DFT results

According to PBE+U, CsGd2Ag3Se5 [Cmcm] has a total magnetic moment per atom of 0.0 Bohr magnetons per atom.
At the MACE-MPA-0 (machine-learned potential) level, Mg2Pb3As3 [P4mm] shows a C11 of 57.35 GPa, a C12 of 36.83 GPa, a C13 of 41.39 GPa, a C33 of 53.71 GPa and a C44 of -3.00 GPa.
At the PBEsol+D3 level, InGaPSb [Ima2] shows a V/N of 27 Å³ per atom.
At the DFT-PBE level, La2YLuO6 [Pm] (on the lattice of La2YScO6) shows an electron effective mass m* of 0.60 m₀.
At the DFT-PBE level, Mn2CoNi [Pmmm] shows a formation energy per atom of 0.0 eV/atom.
At the DFT-PBEsol level, rutile IrO2 (-2% biaxial strain in the (110) plane) shows a V/N of 10 Å³ per atom. When unstrained IrO2 (P42/mnm) is measured, the volume is 10.68 Å³/atom (diffraction).
According to DFT-r2SCAN, Na2ZnO2 [Ibam] has an electron effective mass m* of 0.32 m₀.
At the DFT-r2SCAN level, CoPdNi6 [P4/mmm] shows a formation energy per atom of 0.0 eV/atom.